formula, space group, system, functional, remark, result, experimental value
wurtzite BeO, P63mc, +2.25% shear strain between [0001] and [11-20], GW (G0W0 from PBE), -, calculated Eg^dir 10.30 eV, "unstrained BeO (wurtzite, P63mc): band gap 10.5 eV (approximate value)"
BiTe, Fm-3m, -, DFT (PBEsol), without LO-TO splitting, highest-frequency Γ mode without LO–TO splitting 102 cm⁻¹, "BiTe (P-3m1): highest zone-centre phonon 128 cm⁻¹ (film, Raman at room temperature)"
In2Ga2AsBi3, R3m, fixed In2Ga2AsSb3 cell, DFT (PBE), -, average distance from each atom to its closest neighbor 2.688 angstrom; average Bi-site bond length (4 nearest neighbors) 2.763 angstrom, -
SrO2, I4/mmm, at 4 GPa, r2SCAN meta-GGA, -, volume per atom 13.4 A^3/atom, SrO2 (I4/mmm) at ambient pressure: volume 13.76 Å³/atom (diffraction)
RuCuAl, F-43m, -3% biaxial strain in the (111) plane, PET-MAD-S 1.6 (machine-learned potential), -, volume per atom 14.7 A^3/atom, -
ZrGe2SiO8, Cmmm, (001) in-plane biaxial strain of -0.8%, PET-MAD-S 1.6+D3(BJ) (machine-learned potential), -, total energy per atom referenced to zero strain 1.591 meV atom⁻¹; average in-plane stress (σxx + σyy)/2 (tensile > 0) -3.365 GPa, -
Mg2SeSO2, R3m, -, AM05, -, volume per atom 15.5 A^3/atom, -
MnAu2, I4/mmm, fixed BeAu2 cell, DFT (PBE), without LO-TO splitting, highest-frequency Γ mode without LO–TO splitting 262 cm⁻¹, -
Ti3Ta3Al2C4, P-3m1, -, PET-MAD-S 1.6 (machine-learned potential), -, lowest optical-branch frequency at the BZ center (negative for an imaginary mode) 56.19 cm⁻¹, -
Fe2PtPdNi4, Pmmm, -, DFT-LDA, -, net spin moment 1.12 Bohr magnetons per atom, -
TiCu, P63/mmc, -, DFT (PBE), -, net spin moment 0.43 Bohr magnetons per atom, -
open-framework Si (Si24), Cmcm, -1.5% biaxial strain in the (100) plane, HSE06@PBE, -, calculated bandgap 0.89 eV, "unstrained Si (Si24, orthorhombic, Cmcm): band gap 1.3 eV (direct, approximate value)"
A15 Cr3Ge, -, -, DFT (PBEsol), -, lattice parameter a 4.528 angstrom; crystal density 8.177 g/cm3; average distance from each atom to its closest neighbor 2.331 angstrom; shortest Ge–X distance (X in the first shell) 2.531 angstrom; first-shell Ge bond distance (max.) 2.531 angstrom, "a = 4.623 Å (β-W type), density 7.28 g/cm³ (cubic)"
MgGeN2, P3m1, (0001) in-plane biaxial strain of -0.8%, DFT (PBEsol), doubtful: the gap is so narrow that the bands may be inverted, electron effective mass m* 0.12 mₑ, -
ordered ZnS0.875Se0.125, P3m1, 10 GPa, MACE-MPA-0 (machine-learned potential), -, volume per atom 18.5 A^3/atom, -
HfTi3AlN3, P-6m2, uniaxial strain ε = -2% along [11-20], DFT (PBEsol), -, volume per atom 11.6 A^3/atom, -
MgMnSe2, P-4m2, -, DFT (PBE), -, volume per atom 25.8 A^3/atom, -
Ni2CoPd, P-6m2, -, PW91, doubtful: it includes the strain energy of another functional's geometry, E_f 0.06 eV/atom, -
SrTiO3, Amm2, -, DFT (PBE), -, "lowest optical-branch frequency at the BZ center (negative for an imaginary mode) -45.18 cm⁻¹; direction-averaged optical dielectric constant 5.910; n_avg (long-wavelength limit, mean over directions) 2.431", "SrTiO3 (Pm-3m): electronic permittivity 6.1 (from refractive index squared); SrTiO3 (cubic perovskite, Pm-3m): refractive index 2.38 (single crystal, n0)"
Ni3SiO5, P4/nmm, -, r2SCAN meta-GGA, -, highest spin moment of any atom 1.690 μ_B, -
rock-salt LaAs, Fm-3m, "+1.5% uniaxial strain along [110], other dimensions held", optB88-vdW, -, lowest optical-branch frequency at the BZ center (negative for an imaginary mode) 120.5 cm⁻¹, -
zinc-blende AlP, F-43m, -, DFT (PBEsol), without LO-TO splitting, highest-frequency Γ mode without LO–TO splitting 436 cm⁻¹, zone-centre TO phonon 54.6 meV (300 K)
Ru4IrNi3, Fmm2, -, PET-OMat-S (machine-learned potential), without LO-TO splitting, highest-frequency Γ mode without LO–TO splitting 257 cm⁻¹, -
RuSb4, P21/c, -, r2SCAN meta-GGA, -, average Sb-site bond length (4 nearest neighbors) 2.802 angstrom, -